Q: What does HSE06 give for Sc6Zr3SO2 (C2/m) (+6.75% shear strain between [001] and [010])?
A: The theoretical band gap is 0.0 eV.

Q: What does B3LYP give for Ruddlesden-Popper distrontium stannate (I4/mmm, No. 139) (at 3 GPa)?
A: The theoretical band gap is 5.1 eV.
When Sr2SnO4 (Cmce) at ambient pressure is measured, the optical gap is 4.6 eV (roughly, at an unstated temperature, by optical absorption).

Q: What does optPBE-vdW give for Rh5Pd2Zn (I4/mmm) (on the lattice of Pt5Pd2Zn)?
A: The theoretical band gap is 0.0 eV.

Task: estimate the PBEsol+SOC result for NpOSe (P4/nmm, No. 129) (remark: doubtful).
Answer: theoretical band gap 0.0 eV

Q: What does HSE06 give for BaCaPb intermetallic (Pnma, No. 62) (at 2 GPa)?
A: The theoretical band gap is 0.6 eV.

Task: estimate the r2SCAN+SOC result for MoCu (Pmma) (on the lattice of MoIr).
Answer: theoretical band gap 0.0 eV

Q: What does PBEsol+DMFT give for AgNi₈In₃ intermetallic (R3m, No. 160) (on the lattice of AgCu8In3)?
A: The theoretical band gap is 0.0 eV.

Task: estimate the BLYP result for LaAgSeTe (R-3m, No. 166).
Answer: theoretical band gap 1.4 eV

Task: estimate the HSE06 result for ZnMg4Se2Te3 (C2/m).
Answer: theoretical band gap 1.2 eV

Task: estimate the B1WC result for SiP (R3m).
Answer: theoretical band gap 0.9 eV
In the lab, SiP (Cmc21) shows a band gap of 1.71 eV.

Q: What does TPSS give for ReW2S2Se4 (P3m1)?
A: The theoretical band gap is 0.0 eV.

Q: What does PBEsol+D3 give for CS2 (Cmce) (at 0.5 GPa)?
A: The theoretical band gap is 3.2 eV.

Q: What does PBEsol+DMFT give for MgV₂O₅ (magnesium vanadium oxide) (Cmcm, No. 63) (-1.2% uniaxial strain along [001])?
A: The theoretical band gap is 1.1 eV.

Task: estimate the MS-PBEl result for MnCu4Zn5 (P4/mmm).
Answer: theoretical band gap 0.0 eV

Q: What does PBEsol give for HfPtGe (Pnma) (on the lattice of WPtGe)?
A: The theoretical band gap is 0.0 eV.

Q: What does PBEsol give for PtAu₄Cu₃ intermetallic (Pmmm, No. 47) (on the lattice of NiAu4Cu3)?
A: The theoretical band gap is 0.0 eV.